{"compound": "TaMoSe4", "system": "two-dimensional (2D) nanosheet", "method": "PBEsol", "calculated E_gap [eV]": 0.00}
{"compound": "hieratite (potassium hexafluorosilicate)", "system": "-0.8% uniaxial strain parallel to [001]", "method": "BLYP", "volume [A^3/atom]": 15.0, "experiment": "unstrained K2SiF6 (Fm-3m): volume 14.95 Å³/atom (298 K, diffraction)"}
{"compound": "Pb2OS", "space_group": "P-4m2", "method": "rev-vdW-DF2", "remark": "without LO-TO splitting", "highest Γ-point phonon frequency [1/cm]": 236}
{"compound": "Cs2Pt3S2Se2", "space_group": "Fmm2", "system": "+3% uniaxial strain along [100]", "method": "LDA", "calculated direct band gap [eV]": 1.434}
{"compound": "HfTiO4", "space_group": "P-4m2", "method": "PBEsol", "lowest optical phonon frequency at Γ (imaginary shown as negative) [1/cm]": -135.0, "mean electronic dielectric constant ε_∞": 6.736, "direction-averaged n(0)": 2.595, "refractive index difference n_e − n_o": -0.303, "experiment": "HfTiO4 (orthorhombic, Pbcn): refractive index 2.2 (film, at 550 nm, annealed, XPS Hf:Ti 0.38:0.62)"}
{"compound": "ordered W0.5Mo0.5Co", "space_group": "Cmmm", "system": "at the lattice parameters of TaMoCo2", "method": "AM05", "DOS within ~0.2 eV of E_F [states/eV per atom]": 0.751, "mean Fermi velocity ⟨v_F⟩ [10⁵ m/s]": 4.091, "max. atomic spin moment m_s [Bohr magnetons]": 0.000}
{"compound": "LaYAl2O6", "space_group": "R32", "system": "under biaxial strain of -0.8% in the (0001) plane", "method": "PBE", "conduction-band effective mass [m0]": 1.25}
{"compound": "Li8HfO6", "space_group": "R-3", "system": "at 2.5 GPa", "method": "HSE06@PBE", "calculated direct band gap [eV]": 7.659}
{"compound": "In3GaSe3S", "system": "two-dimensional (2D) nanosheet, under an in-plane biaxial strain of -2.4%", "method": "PBE", "remark": "doubtful", "EA [eV]": 3.80}
{"compound": "HfZrO4", "space_group": "P-4m2", "system": "+3% uniaxial strain along [110]", "method": "PBE", "volume [A^3/atom]": 11.6}
{"compound": "HfSnSe4", "system": "two-dimensional (2D) nanosheet", "method": "PW91", "E_vac − E_F [eV]": 5.92}
{"compound": "SrNi2As2", "space_group": "I4/mmm", "system": "under biaxial strain of +1% in the (001) plane", "method": "PBE", "volume [A^3/atom]": 18.3}
{"compound": "ordered Sn0.5Ge0.5", "space_group": "Pmma", "method": "r2SCAN", "remark": "doubtful", "DOS within ~0.2 eV of E_F [states/eV per atom]": 0.059}
{"compound": "NbMo", "space_group": "Cmmm", "system": "under biaxial strain of -1.5% in the (100) plane", "method": "SCAN", "volume [A^3/atom]": 16.3}
{"compound": "ordered K0.4Na0.6Cl", "space_group": "I4/mmm", "method": "PBEsol", "formation energy from the elements [eV/atom]": -1.88}
{"compound": "Hg4Zn4S7Se", "space_group": "P3m1", "system": "-1.5% uniaxial strain parallel to [0001]", "method": "Stillinger-Weber (force field)", "remark": "without LO-TO splitting", "highest Γ-point phonon frequency [1/cm]": 456}
{"compound": "alpha-sodium disulfide", "method": "HSE06", "calculated E_gap [eV]": 1.97}
{"compound": "AlBN2", "space_group": "P3m1", "method": "GW (G0W0 from PBE)", "calculated E_gap [eV]": 5.58}
{"compound": "TaWCN", "space_group": "R3m", "method": "SevenNet-0 (machine-learned potential)", "lowest optical phonon frequency at Γ (imaginary shown as negative) [1/cm]": 78.48}
{"compound": "BST50", "space_group": "Amm2", "method": "PBEsol", "a [angstrom]": 7.862, "b-axis length [angstrom]": 5.589, "c-axis length [angstrom]": 5.599, "crystallographic density D_x [g/cm^3]": 5.625, "⟨d_NN⟩ [angstrom]": 2.074}
{"compound": "calcium copper oxychloride", "space_group": "I4/mmm", "system": "under biaxial strain of -1.2% in the (001) plane", "method": "PBEsol", "DOS within ~0.2 eV of E_F [states/eV per atom]": 0.113, "E(ε) − E(0) [meV atom⁻¹]": 3.063, "average in-plane normal stress (+ tensile, − compressive) [GPa]": -2.582}
{"compound": "L12 TiZn3", "system": "+2% uniaxial strain parallel to [110]", "method": "LDA", "volume [A^3/atom]": 13.9, "experiment": "unstrained TiZn3 (Pm-3m): volume 15.20 Å³/atom (diffraction)"}
{"compound": "Ga2AlB2N5", "space_group": "Imm2", "system": "-2.4% biaxial strain in the (001) plane", "method": "rVV10", "remark": "without LO-TO splitting", "highest Γ-point phonon frequency [1/cm]": 1000}
{"compound": "tetragonal hafnium oxide", "system": "-1.5% uniaxial strain parallel to [001]", "method": "LDA", "E(ε) − E(0) [meV atom⁻¹]": 2.819, "uniaxial stress (tension positive) [GPa]": -5.770}
{"compound": "TaPtSe4", "space_group": "C2/c", "system": "+0.75% uniaxial strain along [010]", "method": "optB88-vdW", "DOS within ~0.4 eV of E_F [states/eV per atom]": 0.501}
{"compound": "CdHgSeTe", "space_group": "R3m", "method": "PBE+D3", "lowest optical phonon frequency at Γ (imaginary shown as negative) [1/cm]": 20.31}
{"compound": "γ-silicon nitride", "system": "at 8 GPa", "method": "PBE", "remark": "doubtful", "hole effective mass (harmonic mean over directions) [m0]": 0.768}
{"compound": "Ni3Cu", "space_group": "I4/mmm", "system": "+3% uniaxial strain parallel to [110]", "method": "MEAM (force field)", "volume [A^3/atom]": 11.3}
{"compound": "PtNiSi", "space_group": "P63/mmc", "system": "at 10 GPa", "method": "PBEsol", "relative volume variation [%]": -3.709}
{"compound": "PbHfO2S", "space_group": "P4/mmm", "system": "at 12 GPa", "method": "PBE", "conduction-band effective mass [m0]": 0.16}
{"compound": "ordered Hf0.25Zr0.75N", "space_group": "P4/mmm", "method": "SevenNet-l3i5 (machine-learned potential)", "remark": "without LO-TO splitting", "highest Γ-point phonon frequency [1/cm]": 500}
{"compound": "Fe6WO12", "space_group": "P1", "method": "r2SCAN", "max. atomic spin moment m_s [Bohr magnetons]": 4.080}